Calculated properties

| Crystal | Space group | Case | Functional | Remark | Result | expt. |
|---|---|---|---|---|---|---|
| ZrNi2Ge3 | No. 139 | - | PET-OMat-S (machine-learned potential) | - | elastic constant C44 63.54 GPa; Poisson's ratio (Hill average) 0.299; longitudinal speed of sound in a polycrystal 5.277 km/s; transverse speed of sound in a polycrystal 2.825 km/s; elastic Debye temperature 375.4 K | - |
| TiSn3SSe7 | P3m1 | - | HISS | - | theoretical smallest direct gap 1.393 eV | - |
| Ba2GeTe3 | P-3m1 | on the lattice of Ba2SnTe3 | DFT-PBEsol | - | bulk modulus 29 GPa | - |
| KZnP | No. 187 | - | PET-MAD-S 1.6 (machine-learned potential) | - | volume 24.1 Å³ per atom | KZnP (P63/mmc): volume 24.48 Å³/atom (diffraction) |
| TaVCo4Mo2 | No. 115 | - | DFT-PBEsol | - | density of states within about 0.2 eV of the Fermi level 1.220 states/eV per atom | - |
| Ba2SrIrSe6 | No. 225 | - | DFT-PBEsol | doubtful: a missing or small moment may come from starting with too little spin, or none | density of states within about 0.2 eV of the Fermi level 1.320 states/eV per atom | - |
| YBO2Se | No. 36 | -1.2% strain applied along the [010] axis | DFT (r2SCAN) | doubtful | hole mass (harmonic mean over directions) 0.745 m_e | - |
| Ni3Fe2Co | Cm | - | DFT-PBEsol | - | volume 10.7 Å³ per atom | - |
| C14H22CuN4 | No. 2 | 1 GPa | PBEsol+SOC | - | net magnetic moment 0.00 μB per atom | - |
| MgScHf | No. 107 | - | MACE-MPA-0 (machine-learned potential) | - | volume 22.8 Å³ per atom | - |
| Ca6Mg2CN | No. 123 | - | DFT (r2SCAN) | - | volume 26.3 Å³ per atom | - |
| In3GeBi | No. 11 | - | hybrid DFT (HSE06) | - | theoretical band gap 0.00 eV | - |
| Zr6SiAs2 | No. 189 | - | DFT (r2SCAN) | - | formation energy -0.99 eV per atom | - |
| Zr5Si4 | No. 166 | (0001) plane strained biaxially by +2.25% | SG4 | - | density of states within about 0.2 eV of the Fermi level 0.386 states/eV per atom; mean in-plane stress, positive in tension 1.369 GPa | - |
| LiBaSbICl5 | No. 1 | - | DFT-PBEsol | - | hole mass (harmonic mean over directions) 1.612 m_e | - |
| beta′-CuZn | - | - | DFT (r2SCAN) | - | density of states within about 0.2 eV of the Fermi level 0.235 states/eV per atom; mean Fermi velocity 13.45 10⁵ m/s | - |
| W3MoO12 | I4mm | +2.4% uniaxial strain along [100], other dimensions held | hybrid DFT (HSE06) | - | theoretical smallest direct gap 1.420 eV; median energy of the optical transitions 6.283 eV; energy relative to the unstrained cell 12.88 meV/atom; uniaxial stress, positive in tension 12.44 GPa | - |
| La2Fe2CoPtB4 | No. 21 | +1.5% strain applied along the [001] axis | PET-MAD-S 1.6 (machine-learned potential) | - | energy relative to the unstrained cell 2.157 meV/atom; uniaxial stress, positive in tension 3.238 GPa | - |
| BaAu2 | No. 191 | - | vdW-DF | - | volume 30.8 Å³ per atom | volume 27.44 Å³/atom (diffraction) |
| AgCuAu2Sn2 | No. 71 | -2% strain applied along the [100] axis | DFT-PBEsol | - | density of states within about 0.2 eV of the Fermi level 0.341 states/eV per atom; energy relative to the unstrained cell 0.841 meV/atom; uniaxial stress, positive in tension -0.698 GPa | - |
| BaGdS2 | R-3m | -2.4% biaxial strain in the (0001) plane | DFT-PBEsol | - | volume 24.8 Å³ per atom | - |
| FeCo2Ir2ZnGa2 | No. 115 | - | DFT (r2SCAN) | - | net magnetic moment 0.68 μB per atom | - |
| Ti3V3MoCo | No. 148 | - | DFT (r2SCAN) | - | volume 14.3 Å³ per atom | - |
| Pb2Zn3Se5 | R3m | at 3 GPa | DFT-PBEsol | - | mean electron effective mass 0.64 electron masses | - |
| Ge2Si5C | No. 156 | - | DFT (r2SCAN) | - | theoretical band gap 0.00 eV | - |
| MgCd4S3Se2 | No. 160 | - | DFT-PBEsol | - | hole mass (harmonic mean over directions) 0.351 m_e | - |
| Ba2AuN | No. 166 | - | DFT (r2SCAN) | - | mean electron effective mass 0.26 electron masses | - |
| C17H22O5S | No. 1 | 6 GPa | RS-DDH | - | theoretical smallest direct gap 5.561 eV | - |
| W2SSe3 | No. 156 | - | HSE06+D3(BJ) | - | theoretical smallest direct gap 1.669 eV | - |
| Cu2GeSe2Te | No. 44 | - | DFT (r2SCAN) | - | lattice constant a 4.068 Å; lattice constant b 11.94 Å; lattice constant c 5.732 Å; density 5.791 g/cm³; mean distance to the nearest neighbour 2.426 Å | - |
| Ir3Pb4 | R-3m | - | optPBE-vdW | - | density of states within about 0.2 eV of the Fermi level 0.615 states/eV per atom | - |
| Ti2Ni4AlGa | No. 123 | - | MS1 | doubtful: the cell isn't fully relaxed | volume 12.6 Å³ per atom | - |